Calculated properties

crystal & symmetry & system & method & remark & result & lab value \\
\hline
NaVO$_{2}$ & C2/m & +2.4% biaxial strain in the (100) plane & WC & - & net spin moment 0.00 μ_B/atom & - \\
Li$_{2}$Sn$_{2}$C$_{3}$ & R3m & at 4 GPa & GGA-PBEsol & - & length of lattice vector a 3.446 Å; cell length c 27.21 Å; ρ$_{calc}$ 5.115 g/cm^3; average distance from each atom to its closest neighbor 2.134 Å; shortest Sn–neighbor distance in the first coordination shell 2.100 Å; maximum distance from Sn to its first-shell neighbors 2.192 Å & - \\
HfZr2Ti2N5 & R-3m & -2.4% biaxial strain in the (0001) plane & GGA-PBEsol & - & lattice strain perpendicular to the (0001) planes 1.961 % & - \\
Ca$_{3}$SiS & Pm-3m & - & GGA-PBEsol & doubtful: the gap is so narrow that the bands may be crossed or inverted & calculated bandgap 0.09 eV & - \\
NbMoPt$_{6}$ & P-6m2 & - & SevenNet-0 (machine-learned potential) & - & single-crystal elastic constant C44 48.20 GPa; Poisson's ratio (Voigt–Reuss–Hill average) 0.404; polycrystalline longitudinal elastic wave velocity v$_{l}$ 4.152 km s⁻¹; polycrystalline shear wave velocity 1.665 km s⁻¹; θ$_{D}$^el 223.4 K & - \\
beta-NiZn & Pm-3m & - & GGA-PBEsol & - & ρ$_{calc}$ 8.966 g/cm^3; average distance from each atom to its closest neighbor 2.462 Å; length of lattice vector a 2.843 Å; average nearest-neighbor distance at the 8-coordinate Ni site 2.462 Å & a = 2.91 Å (CsCl type) \\
MgS & P3m1 & +2% biaxial strain in the (0001) plane, other dimensions held & GGA-PBE & - & lowest zone-center optical phonon frequency (negative if imaginary) 37.31 cm^-1; mean clamped-ion dielectric constant 4.039; n$_{avg}$ (long-wavelength limit, mean over directions) 2.010; n$_{e}$ − n$_{o}$ 0.001 & unstrained MgS (Fm-3m): refractive index 2.271 (at 589 nm, 298 K); unstrained MgS (rock salt, Fm-3m): electronic permittivity 5.1 \\
cadmoselite (CdSe) & - & -0.5% uniaxial strain along [0001] & Stillinger-Weber (force field) & - & V/N 27.6 Å^3/atom & unstrained CdSe (P63mc): volume 28.05 Å³/atom (diffraction) \\
spinel CuTi$_{2}$S$_{4}$ & - & +2% biaxial strain in the (001) plane & r²SCAN & doubtful & near-Fermi-level density of states (DOS, window half-width ≈ 0.4 eV) 0.465 states/eV per atom & - \\
BaMnPd2 & P4/mmm & - & GGA-PBE & - & near-Fermi-level density of states (DOS, window half-width ≈ 0.2 eV) 0.481 states/eV per atom; average band velocity magnitude at E$_{F}$ 4.629 10⁵ m/s; spin polarization near E$_{F}$ 12.07 %; maximum spin magnetic moment on a single atom 3.887 μB & - \\
delta-GaSe & P6$_{3}$mc & +2.4% biaxial strain in the (0001) plane & PBE+D3(BJ) & - & lattice strain perpendicular to the (0001) planes -1.413 % & - \\
L12 Ni$_{3}$Fe & - & - & LDA & - & near-Fermi-level density of states (DOS, window half-width ≈ 0.2 eV) 0.772 states/eV per atom; average band velocity magnitude at E$_{F}$ 3.073 10⁵ m/s; spin polarization near E$_{F}$ -59.95 %; maximum spin magnetic moment on a single atom 2.704 μB & ordered moment 2.99 μB (Cu3Au type, for Fe, ordered state) \\